First-principles data

Crystal, Symmetry, Case, Functional, Remark, Computed VBM–CBM gap [eV], observed
Sb2Ti2O7, Fd-3m, -, r2SCAN, -, 2.20, -
PbGeSiN4, Pm, -, HSE06@PBE, -, 1.49, -
ordered W0.5Mo0.5, Ama2, (010) in-plane biaxial strain of +0.8%, PBEsol, -, 0.00, -
ordered Cd0.25Zn0.75Se0.75Te0.25, Cm, -1.2% uniaxial deformation along [010], HSE06@PBE, -, 1.14, -
diamond (carbon), -, +4.5% uniaxial deformation along [001], PBEsol0, -, 5.72, "unstrained C (diamond, Fd-3m): band gap = 5.3 eV (0 K)"
ordered Cd0.25Hg0.75Br2, P-42m, -, PBE+D3(BJ), -, 1.49, -
trigonal diindium trisulfide, P-3m1, -, GW (G0W0 from LDA), -, 1.24, "In2S3 (γ, P-3m1): optical gap = 1.44 eV (300 K, Sb-doped, absorption)"
V2Mo2O11, R-3m, -, HSEsol, -, 1.68, -
Ge6Si5C, P3m1, "-2.4% biaxial strain in (11-20), no Poisson relaxation", GFN1-xTB (tight binding), -, 0.00, -
Sn2ZrS5Se, P3m1, -, HSE06, -, 1.32, -
InTe (indium(II) telluride), C2/m, -, HSE06@PBE, "doubtful: the step to a band edge, which was taken from another method's bands, may not hold here", 0.47, "InTe (I4/mcm): band gap = 0.22 eV (polycrystal, optical absorption)"
ordered W0.5Mo0.5Se0.5Te1.5, P3m1, "-2.25% biaxial strain in (0001), no Poisson relaxation", HSE06@PBE, -, 1.04, -